DFT results

When the (0001) surface of YRh3 (P63/mmc) is calculated with DFT-r2SCAN, the γ_surf is 2.0 J m-2.
When monoclinic RhSnBr5 (P21) is calculated with DFT-r2SCAN, the formation energy from the elements is -0.7 eV atom⁻¹.
We ran RPBE on the (01-12) surface of LiRhCdSn (R-3m) and found that its adsorption energy of atomic hydrogen at the GGA-RPBE level is -0.18 eV.
We ran DFT-HSE06 on Ca4Y2WO8F4 (P-1) and found that its calculated Eg (direct) is 5.05 eV and its calculated band gap with SOC is 4.93 eV.
When a monoclinic K4PtO5(010) slab (C2) is calculated with DFT-r2SCAN (remark: may be polar), the γ_surf is 0.2 J m-2.
We ran DFT-r2SCAN on triclinic Lu4Hf3O12 (P-1) and found that its crystallographic density Dx is 9.94 g/cc, its E_compound − E_competing phases is -15 meV atom⁻¹ and its cohesive energy of the solid is 7.56 eV atom⁻¹.
We ran r2SCAN+U on a monoclinic La2Ni2O5(011) slab (C2/c) (on: anion) and found that its anion-site hydrogen adsorption energy ΔE_ads is -1.05 eV.
When orthorhombic RhAsSe (Pna21) is calculated with r2SCAN+rVV10, the calculated E_gap is 0.9 eV.
When the (11-2) surface of Ca2PbZrO6 (P21/c) is calculated with DFT-r2SCAN, the γ_surf is 1.2 J m-2.
When a tetragonal TaW2Pd(112) slab (P42/mmc) is calculated with DFT-r2SCAN (remark: on (112), O next to Ta, H to Pd and W), the H2O dissociated-state energy with the fragments next to each other (r2SCAN meta-GGA) is -2.42 eV.
When GdGa18B5N24 (P1) is calculated with HSEsol (remark: the magnetic order is undecided), the largest atomic magnetic moment is 6.81 μ_B and the saturation magnetic polarisation Js is 0.16 T.
We ran HSE06 with spin-orbit coupling on tetragonal LiBiS2 (I41/amd) and found that its decrease in the HSE06 bandgap on including SOC is 0.97 eV.
We ran an optimally tuned hybrid (PBE-based) on monoclinic indium germanate (P21/c) and found that its tuned fraction of short-range exact exchange is 27.1 % and its spread of the Wannier function used for tuning is 0.96 Å².
When tetragonal bismuth pyrotitanate (P41212) is calculated with DFT-r2SCAN, the volume per atom is 13 Å^3/atom.
We ran DFT-r2SCAN on monoclinic CoAlO3 (P21/c) and found that its formation energy from the elements is -2.3 eV atom⁻¹.
When orthorhombic Sr2LaV2O7 (Cmcm) is calculated with DFT-r2SCAN, the net magnetic moment μ is 0.0 μB per atom.
We ran the study of a defect (r2SCAN, against HSE06's band edges, with one trapped carrier's self-interaction removed) on a Ca substitutional on Y (Ca_Y) in monoclinic Sr3Y4O9 (C2/m) and found that its ΔHf of the defect at EF = E_VBM + Eg/2 in its most favorable growth limit is -0.26 eV.
When an orthorhombic trinickel boride(101) slab (Pnma) (nonmagnetic calculation) is calculated with DFT-r2SCAN, the E_vac − EF is 4.7 eV.
When tetragonal LiMg2GaTe4 (I-42m) (start: r²SCAN) is calculated with GW (G₀W₀@r2SCAN), the calculated E_gap is 3.3 eV.
When Li2BaRuSi (P4/nmm) is calculated with DFT-r2SCAN, the formation energy from the elements is -0.3 eV atom⁻¹.
When Mg4TeSe3 (P-43m) is calculated with r2SCAN+rVV10, the rigidity modulus is 16 GPa and the Young's modulus is 43 GPa.
When Ca2WH6 (R-3m) is calculated with DFT-r2SCAN, the net magnetic moment μ is 0.2 μB per atom.
When ZnGa2S4 (Fd-3m) is calculated with a hybrid's calculation of manganese's light (HSE06 ΔSCF on r2SCAN+U's structure, scaled to measurement), the luminescence energy of divalent manganese is 2.03 eV.
We ran r2SCAN+U+rVV10 on monoclinic Cu17Al16Si4O42 (Cm) and found that its interlayer sliding barrier is 1.62 meV/Å^2 and its barrier height for layer gliding (at the higher-barrier gap where there are two) is 1.62 meV/Å^2.
When rhombohedral Ta4Se2S5 (R3) is calculated with r2SCAN+rVV10, the net magnetic moment μ is 0.0 μB per atom.
When orthorhombic Ba2AlSbS2 (Pnma) is calculated with DFT-HSE06, the net magnetic moment μ is 0.0 μB per atom.
When La2Hf3Nb2N7 (R3m) is calculated with a learned potential, on a structure that the potential relaxed and DFT didn't, the mean atomic volume of the structure optimised with a machine-learned potential and not with DFT is 12.65 Å^3/atom, the energy of formation ΔEf from a machine-learned interatomic potential at the geometry optimized with that potential rather than DFT is -1.563 eV atom⁻¹ and the machine-learned force field energy above the hull of competing phases (MLFF-optimised geometry, not optimised by DFT) is 68 meV atom⁻¹.
We ran DFT-r2SCAN on triclinic KHg4Ga5Se6S6 (P1) and found that its volume per atom is 26 Å^3/atom.
We ran DFT-r2SCAN on orthorhombic Ti3BO (Pmn21) (nonmagnetic calculation) and found that its formation energy from the elements is -1.6 eV atom⁻¹.
When a tetragonal CaScGe(001) slab (P4/nmm) is calculated with DFT-r2SCAN, the E_vac − EF is 2.0 eV.
When rhombohedral Ti2Nb4Hg4Al2C3 (R-3m) is calculated with r2SCAN+rVV10, the net magnetic moment μ is 0.0 μB per atom.
When tetragonal NaAlSiSe4 (I-4) is calculated with r2SCAN, averaged at 300 K, over all directions, the avg. mh* is 1.73 m_e.